At the PET-OMat, harmonic, on a structure that the potential relaxed and DFT didn't level, Na2IrO3 (C2/m) (remark: without LO-TO splitting) shows a highest Γ-point phonon frequency of 546 1/cm.
At the optB88-vdW level, GdN (Fm-3m) shows an average volume per atom of 15.4 A^3/atom. In experiments on it, the volume is 15.62 Å³/atom (diffraction).
At the DFT-PBE level, MnNa2Ge2Se6 (No. 140) shows a unit cell dimension a of 7.963 Å and a c-axis length of 19.168 Å. In experiments on it, a = 7.772, c = 19.077 Å (153 K, diffraction).
At the revTPSS level, Zn2PN3 (Cmc21) shows a formation energy from the elements of -0.34 eV per atom.
At the DFT-PBEsol level, ytterbium hexaboride (No. 221) shows a unit cell dimension a of 4.097 Å. Experiment gives it a = 4.13 Å (D2_1 (CaB6 type)).
According to BEEF-vdW, with its ensemble's spread, L10 iron platinum (No. 123) has a formation energy from the elements of -0.24 eV per atom. Measurements on it find a formation enthalpy of -45.9 kJ/mol, or -0.238 eV per atom (give or take 0.02).
According to AM05, Th3P4-type Nd3Te4 has an average volume per atom of 29.6 A^3/atom. In the lab, it shows a volume of 29.95 Å³/atom (diffraction).
According to revPBE, PbAlO4B (No. 62) has a formation energy from the elements of -2.16 eV per atom.
According to vdW-DF2, hexagonal GaInO3 (No. 194) has a formation energy from the elements of -1.82 eV per atom.
At the BEEF-vdW level, SrGeO3 (Pm-3m) shows a formation energy from the elements of -2.18 eV per atom.
At the DFT-PBE level, the yttrium nickel antimonide YNiSb (No. 216) shows a formation energy from the elements of -0.91 eV per atom.
According to DFT-r2SCAN, AuCu3-type Pt3Y has a formation energy from the elements of -1.06 eV per atom. In the lab, it shows a formation enthalpy of -348 kJ/mol (give or take 0.021, by direct synthesis calorimetry).
According to r²SCAN0, the barium neodymium zinc oxide BaNd2ZnO5 (No. 140) has a unit cell dimension a of 6.746 Å and a c-axis length of 11.504 Å. As measured, it has a = 6.76, c = 11.546 Å (tetragonal, x-ray powder Rietveld refinement).
According to r²SCAN+D4, stibnite Sb2S3 (Pnma) has an isotropic shear modulus of 16.0 GPa, a Young's modulus of a randomly oriented polycrystal of 40.0 GPa, a ν_iso of 0.250, an elastic stiffness c11 of 30.2 GPa, an elastic stiffness c12 of 15.3 GPa and an elastic stiffness c13 of 11.7 GPa.
According to LAK, NaCl-type strontium telluride has a bulk modulus K of 36 GPa. Experimentally, it has a bulk modulus of 39.5 GPa (powder).
At the HSEsol level, sodium beta-alumina (No. 194) shows an average volume per atom of 10.4 A^3/atom. As measured, NaAl11O17 (P63/mmc) has a volume of 10.53 Å³/atom (diffraction).
At the rVV10 level, the ytterbium silver germanide YbAgGe (No. 189) shows a bulk modulus K of 67 GPa.
At the RPBE level, CdO (Fm-3m) (remark: the same as its TO mode, since it is a metal in this method) shows a zone-centre longitudinal optic mode frequency of 207 1/cm. When it is measured, the zone-centre LO phonon is 65.5 meV.
According to HSEsol, samarium scandate (No. 62) (remark: 4f levels left out) has a calculated minimum direct band gap of 6.26 eV. Experimentally, SmScO3 (Pnma) has an optical gap of 5.55 eV (from extrapolating the direct absorption edge, at an unstated temperature, by spectroscopic ellipsometry, on a film).
According to QSGW with the vertex, defect chalcopyrite zinc gallium selenide (on the r2SCAN structure) has a calculated bandgap of 3.07 eV. In the lab, it shows a band gap of 2.2 eV (defect chalcopyrite, 298 K, approximate).
At the PBE0 level, CdK3B5O10 (No. 14) (on the r2SCAN structure) (remark: it relaxed far from the starting structure) shows a calculated bandgap of 6.43 eV.
At the revPBE+D3 level, perovskite KCuF3 (I4/mcm) shows a highest zone-center phonon frequency with LO-TO splitting of 468 1/cm.
At the r²SCAN0 level, La3Ni intermetallic (No. 62) shows a unit cell dimension a of 7.179 Å, a lattice constant b of 10.559 Å and a c-axis length of 6.783 Å.
According to DFT-r2SCAN, NbIr intermetallic (No. 123) has a c-axis length of 3.870 Å. As measured, it has a = 2.848, c = 3.859 Å (diffraction).